Computed values

rev-vdW-DF2 run on tetragonal Mg3Sn2ZnO6 [P4mm, tetragonal], at 1.5 GPa finished: direction-averaged hole mass mh (harmonic mean) = 1.904 mₑ
DFT-r2SCAN run on BaFeSb2O6 [R3] (remark: without LO-TO splitting) finished: highest optical phonon frequency at Γ = 692 cm⁻¹
MS1 run on orthorhombic Na2FeC5N6H4O3 [Pnnm, orthorhombic] finished: average volume per atom = 13.8 Å3/atom [experiment: volume 13.47 Å³/atom (100 K, diffraction)]
DFT-PBEsol run on KYIn2Cl6 [R3], +4.5% shear strain between [1-100] and [0001] finished: calculated band gap Eg = 3.55 eV
DFT-r2SCAN run on rhombohedral Sc3Y2Ga2N7 [R3m, rhombohedral], at 6 GPa finished: electron effective mass = 0.39 mₑ
DFT-r2SCAN run on monoclinic TiMo3N4 [P2/m, monoclinic] finished: average volume per atom = 9.9 Å3/atom
DFT-r2SCAN run on trigonal TaRe2S4Se2 [P3m1, trigonal] finished: calculated band gap Eg = 0.00 eV
r2SCAN+rVV10 run on cubic ordered Sr0.75Ca0.25O [Pm-3m, cubic] finished: direction-averaged hole mass mh (harmonic mean) = 0.898 mₑ
DFT-PBEsol run on monoclinic Ag2AuSb4 [C2/m, monoclinic] (remark: without LO-TO splitting) finished: highest optical phonon frequency at Γ = 153 cm⁻¹
HSE06+D3(BJ) run on orthorhombic silicon diselenide (SiSe2) [C222_1, orthorhombic] finished: calculated band gap Eg = 2.63 eV [experiment: SiSe2 (phase not stated): band gap 2.4 eV]
DFT-PBEsol run on cubic MgMn3Te4 [P-43m, cubic] (remark: not the ground state) finished: net spin moment = 1.88 μB per atom
evGW0@r2SCAN run on C6H10O6 [C2], at 4 GPa finished: calculated band gap Eg = 8.07 eV
DFT (LDA) run on tetragonal Sc3Cu2Zn [P4/mmm, tetragonal] finished: E_f = -0.31 eV per atom
DFT-PBEsol run on rhombohedral erbium oxyfluoride, (0001) in-plane biaxial strain of +2% finished: average volume per atom = 13.0 Å3/atom
PET-OMat-S (machine-learned potential) run on orthorhombic La2PtNi [Pmc2_1, orthorhombic] finished: bulk modulus K = 68 GPa
DFT-PBEsol run on SrSnO3 [Imma] finished: median of the energy distribution of optical transitions = 8.291 eV
HISS run on monoclinic La8Pt2Se2TeS3 [C2/m, monoclinic], (100) in-plane biaxial strain of -2.25% finished: DOS within ~0.4 eV of EF = 0.436 states/eV per atom, E(ε) − E(0) = 17.03 meV per atom, avg. in-plane stress (+ = tension) = -4.685 GPa
TASK run on CdLi2SiTe4 [I-42m] finished: calculated band gap Eg = 2.37 eV
DFT-r2SCAN run on Sc5Co4Ga [P4/mmm] finished: net spin moment = 0.16 μB per atom
DFT-PBEsol run on Sr2MnF6 [Cmce] finished: calculated density = 4.230 g/cm^3, average nearest-neighbor distance = 2.238 Å, a-axis lattice constant = 16.83 Å, b-axis lattice constant = 5.667 Å, unit-cell parameter c = 5.666 Å, average Mn-site bond length (4 nearest neighbors) = 2.059 Å
GLLB-SC run on MgTe [F-43m], at 1.5 GPa finished: calculated band gap Eg = 4.61 eV [experiment: MgTe (F-43m) at ambient pressure: band gap 3.67 eV (2 K)]
PET-OMAD-S (machine-learned potential) run on Cu2InGaS4 [I-42m], at 3 GPa finished: average volume per atom = 18.8 Å3/atom
DFT-r2SCAN run on monoclinic Cr3NiP4 [Cm, monoclinic] finished: net spin moment = 0.51 μB per atom
DFT-r2SCAN run on trigonal HgZn5S5Se [P3m1, trigonal] finished: absorption edge at α = 10 μm⁻¹ = 3.344 eV, optical reflectance for 589 nm light = 20.31 %, refractive index n (λ = 589 nm) = 2.635, imaginary refractive index (589 nm) = 0.107, refractive index n (λ = 193 nm) = 2.407, imaginary refractive index (193 nm) = 1.837